DFT results

Within PET-OMAD-S (machine-learned potential), Al₃PtRhRu in Amm2, #38 (remark: without LO-TO splitting) is found to have an ω_max(Γ) of 343 cm⁻¹.

Within PET-OMAD-S (machine-learned potential), Au₃BiSe₄ in C2/m, #12 (remark: without LO-TO splitting) is found to have an ω_max(Γ) of 213 cm⁻¹.

Within rVV10, aluminium monosulfide in P6₃/mmc, #194 (lattice parameters set to GaS values) (remark: without LO-TO splitting) is found to have an ω_max(Γ) of 475 cm⁻¹.

Within PET-MAD-S 1.6 (machine-learned potential), CaO₆Pd₂Ra in P3m1, #156 (remark: without LO-TO splitting) is found to have an ω_max(Γ) of 613 cm⁻¹.

Within r2SCAN meta-GGA, Hg7S4Se3 in R3m (remark: without LO-TO splitting) is found to have an ω_max(Γ) of 272 cm⁻¹.

Within HISS+SOC, WAl3 in Pm-3m (on the lattice of TiAl3) (remark: without LO-TO splitting) is found to have an ω_max(Γ) of 342 cm⁻¹.

MgIn2HfO6 in R3 (-3% uniaxial strain along [11-20]) was studied in HSE06 hybrid DFT (remark: without LO-TO splitting), where its ω_max(Γ) equals 685 cm⁻¹.

Within PET-OMAD-S (machine-learned potential), BaBiCaPb in Pmmm, #47 (remark: without LO-TO splitting) is found to have an ω_max(Γ) of 138 cm⁻¹.

HfRh2Zn in Pmmm was studied in HSE06 hybrid DFT (remark: without LO-TO splitting), where its ω_max(Γ) equals 210 cm⁻¹.

Within DFT (PBEsol), Bi₂Ca₄O in I4/mmm, #139 (remark: without LO-TO splitting) is found to have an ω_max(Γ) of 314 cm⁻¹.

Cr₃Rh in Pm-3m, #221 was studied in HSE06 hybrid DFT (remark: without LO-TO splitting), where its ω_max(Γ) equals 308 cm⁻¹.

Mo₂PtTi₃ in P4/mmm, #123 was studied in optPBE-vdW (remark: without LO-TO splitting), where its ω_max(Γ) equals 286 cm⁻¹.

Ag₂HfIn in Fm-3m, #225 was studied in PET-OMAD-S (machine-learned potential) (remark: without LO-TO splitting), where its ω_max(Γ) equals 141 cm⁻¹.

Within r2SCAN meta-GGA, GeO₈Sc₄ in C2/m, #12 (remark: without LO-TO splitting) is found to have an ω_max(Γ) of 718 cm⁻¹.

Within DFT (PBEsol), AlGaN₂ in R-3m, #166 (under uniaxial strain of +0.8% in the [11-20] direction) (remark: without LO-TO splitting) is found to have an ω_max(Γ) of 679 cm⁻¹.

zirconium(IV) selenide in R-3m, #166 was studied in DFT-LDA (remark: without LO-TO splitting), where its ω_max(Γ) equals 251 cm⁻¹.

Within r²SCAN+D3(BJ), CaF₈Y₂ in C2/m, #12 (remark: without LO-TO splitting) is found to have an ω_max(Γ) of 537 cm⁻¹.

Experimentally, unstrained CaO (Fm-3m) has a highest zone-centre phonon of 295 cm⁻¹ (infrared dielectric response). Within r²SCAN+D3(BJ), rock-salt CaO in Fm-3m (-1.6% uniaxial strain along [110]) (remark: without LO-TO splitting) is found to have an ω_max(Γ) of 309 cm⁻¹.

Within DFT (PBEsol), YHfNb2Ge2 in P4mm (remark: without LO-TO splitting) is found to have an ω_max(Γ) of 274 cm⁻¹.

Within DFT (PBEsol), LiNbO3-type ZnTiO3 in R3c (-1.5% uniaxial strain along [0001]) (remark: without LO-TO splitting) is found to have an ω_max(Γ) of 770 cm⁻¹.

Within Stillinger-Weber (force field), CdHgSTe in R3m, #160 (remark: without LO-TO splitting) is found to have an ω_max(Γ) of 348 cm⁻¹.

Se₂Te in R-3m, #166 (under uniaxial strain of +1.5% in the [1-100] direction) was studied in rev-vdW-DF2 (remark: without LO-TO splitting), where its ω_max(Γ) equals 211 cm⁻¹.

Within r²SCAN+D3(BJ), AgCsO₂ in C2/c, #15 (remark: without LO-TO splitting) is found to have an ω_max(Γ) of 595 cm⁻¹.

Within HSE06 hybrid DFT, Al₃In₂P₄Sb in R3m, #160 (+2% biaxial strain parallel to (11-20), zero out-of-plane strain) (remark: without LO-TO splitting) is found to have an ω_max(Γ) of 432 cm⁻¹.

LaTi2Zn4 in I4/mmm was studied in PET-OMat-S (machine-learned potential) (remark: without LO-TO splitting), where its ω_max(Γ) equals 238 cm⁻¹.

Within DFT (PBEsol), Br₆CaCs₂Mn in P-3m1, #164 (remark: without LO-TO splitting) is found to have an ω_max(Γ) of 256 cm⁻¹.

Within r2SCAN meta-GGA, Al₂AsIn₂P₃ in R3m, #160 (+3% biaxial strain parallel to (0001), zero out-of-plane strain) (remark: without LO-TO splitting) is found to have an ω_max(Γ) of 422 cm⁻¹.

Within DFT (PBEsol), YAg4In in F-43m (remark: without LO-TO splitting) is found to have an ω_max(Γ) of 255 cm⁻¹.

Ge₄HfTa₂V₄Zr in I4mm, #107 was studied in r2SCAN meta-GGA (remark: without LO-TO splitting), where its ω_max(Γ) equals 329 cm⁻¹.

Within r2SCAN meta-GGA, Ge₅Se₅SnTe in P3m1, #156 (remark: without LO-TO splitting) is found to have an ω_max(Γ) of 207 cm⁻¹.

MoSi2-type PdTi₂ in I4/mmm, #139 (-3% (100) biaxial strain) was studied in PET-OMat-S (machine-learned potential) (remark: without LO-TO splitting), where its ω_max(Γ) equals 321 cm⁻¹.

4H-Ag in P63/mmc (-1.2% uniaxial strain along [11-20]) was studied in r2SCAN meta-GGA (remark: without LO-TO splitting), where its ω_max(Γ) equals 168 cm⁻¹.